Calculations on Ba3SrRh4Co4Sn8 [I4mm] with r2SCAN meta-GGA yield a density of 7.898 g/cm³, a mean distance to the nearest neighbour of 2.788 Å, a lattice constant a of 6.464 Å, a lattice constant c of 21.10 Å, a mean distance from Ba to its 18 nearest neighbours of 3.548 Å and a mean distance from Sr to its 18 nearest neighbours of 3.522 Å.

With r2SCAN meta-GGA, we obtain for ordered Hf<sub>0.5</sub>Ti<sub>1.5</sub>CN [P4mm] an energy of formation of -1.48 eV per atom.

Calculations on La<sub>2</sub>AsTe(110) [P4/mmm] (12.5 Å film) with HSE06 hybrid DFT yield a work function of 2.79 eV.

With r2SCAN+D3(BJ), we obtain for a neutral W-on-Ta antisite in TaNb2WSe8 [Pmm2] (48-atom cell) a mean outward shift of the defect site's first shell of neighbours of -0.019 Å and a largest shift of a host atom of 0.135 Å.

With r2SCAN meta-GGA, we obtain for Nb2O3 [R-3] (remark: doubtful: the gap is so narrow that the bands may be inverted) a hole mass (harmonic mean over directions) of 1.158 m_e.

With optB88-vdW, we obtain for a neutral carbon vacancy defect (Vac<sub>C</sub>) (site 3 of 5) in Zr<sub>2</sub>Ta<sub>2</sub>WC<sub>5</sub> [Cm] (30-atom cell) a density of states within about 0.4 eV of the Fermi level of 0.316 states/eV per atom.

Calculations on a neutral hafnium vacancy defect (Va<sub>Hf</sub>) (site 2 of 4) in VHf<sub>4</sub>TaC<sub>6</sub> [P1] (36-atom cell) with r2SCAN meta-GGA yield a density of states within about 0.4 eV of the Fermi level of 0.236 states/eV per atom.

Calculations on a (100) surface slab of CaCo<sub>2</sub>Si<sub>2</sub> (about 10 Å thick) with HSE06 hybrid DFT yield a calculated band gap of 0.00 eV.

In the lab, Ag2SeO4 (Fddd) shows a volume of 14.60 Å³/atom (diffraction). With r2SCAN+D3(BJ), we obtain for Ag<sub>2</sub>SeO<sub>4</sub> [Fddd] a volume of 14.5 Å³ per atom.

Calculations on CoC [Fm-3m] with PET-OMat-S (machine-learned potential) yield a longitudinal speed of sound in a polycrystal of 7.547 km/s, a transverse speed of sound in a polycrystal of 3.082 km/s and an elastic Debye temperature of 518.9 K.

With r2SCAN+SOC, we obtain for ZrNb<sub>2</sub>Mo(110) [P4/mmm] (6.8 Å film) a density of states within about 0.2 eV of the Fermi level of 1.183 states/eV per atom.

Calculations on a neutral Au interstitial in Sc5Rh2Au [Fmmm] (32-atom cell, from the pure elements) with r2SCAN-L (remark: doubtful: it includes the strain energy of another functional's geometry) yield a defect formation energy of 0.75 eV.

Calculations on substitutional cobalt on the iron site (Co<sub>Fe</sub>) in Fe<sub>2</sub>GaSi [P4/mmm] (1 in 16) with BEEF-vdW (remark: doubtful: it includes the strain energy of another functional's geometry) yield a substitution energy of -0.41 eV.

With r2SCAN+D3(BJ), we obtain for substitutional aluminum on the mercury site (Al<sub>Hg</sub>) (site 3 of 3) in ordered Mg<sub>0.125</sub>Cd<sub>0.5</sub>Hg<sub>0.375</sub>S [P3m1] (1 in 9) a substitution energy of -1.73 eV.

Calculations on Pd substituting for Ru in RuIr3Co3 [P63/m] (1 in 4) with DFT (PBEsol) yield a lattice constant a of 6.930 Å, a lattice constant c of 4.202 Å, a mean distance from the doped site to its 12 nearest neighbours of 2.616 Å and a change in volume per atom of 0.551 %.

With r2SCAN meta-GGA, we obtain for Hf<sub>2</sub>ZrO(110) [Pnna] (9.4 Å film) a mean distance to the nearest neighbour of 2.217 Å, a distance between the film's outermost nuclei of 7.889 Å and a shortest distance between two atoms of 2.113 Å.

With PBEsol+DMFT, we obtain for MgV<sub>2</sub>O<sub>4</sub> [I4<sub>1</sub>/amd] a largest lasting moment of a d shell in the paramagnet of 1.917 μB and a largest instantaneous moment of a d shell of 2.138 μB.

Calculations on substitutional iron on the nickel site (Fe<sub>Ni</sub>) (12-fold site) in Ca<sub>3</sub>Ni<sub>7</sub>B<sub>2</sub> [C2/m] (1 in 21) with N12 (remark: doubtful: it includes the strain energy of another functional's geometry) yield a substitution energy of 0.93 eV.

With PET-MAD-S 1.6 (machine-learned potential), we obtain for YSc<sub>5</sub>N<sub>6</sub> [P2/m] a bulk modulus of 183 GPa.

Measurements on undoped Mg2SiO4 (forsterite, Pnma) find a band gap of 8.7 eV (300 K, normal-incidence specular reflectance). With HSE06 hybrid DFT, we obtain for substitutional platinum on the magnesium site (Pt<sub>Mg</sub>) in ringwoodite (Mg<sub>2</sub>SiO<sub>4</sub>) (1 in 16) a calculated widest gap near the Fermi level of 3.106 eV, a calculated gap between filled and empty levels of 3.106 eV, a net spin moment of the cell of 2 μB and a largest spin moment on one atom of 1.327 μB.

Calculations on Cu substituting for Zn (site 4 of 5) in MgZn5S4Se2 [Cm] (1 in 10) with r2SCAN meta-GGA yield a substitution energy of 1.84 eV.

With DFT (PBEsol), we obtain for a (010) film of Zr2PtGe (about 8 Å thick (on the ordered crystal's own axes)) a density of states within about 0.2 eV of the Fermi level of 0.781 states/eV per atom.

Calculations on Nb4VSn2 [R-3m] with r2SCAN meta-GGA yield a lattice constant a of 4.733 Å, a lattice constant c of 20.05 Å, a density of 8.456 g/cm³, a mean distance to the nearest neighbour of 2.762 Å and a shortest distance between two atoms of 2.692 Å.

With r2SCAN meta-GGA, we obtain for a (010) surface slab of MnPdTe<sub>4</sub> (about 8 Å thick ({11-20} on the underlying hexagonal axes), with Fe for the outermost Mn) a density of states within about 0.2 eV of the Fermi level of 0.486 states/eV per atom, a spin polarisation near the Fermi level of 15.19 % and a largest spin moment on one atom of 3.260 μB.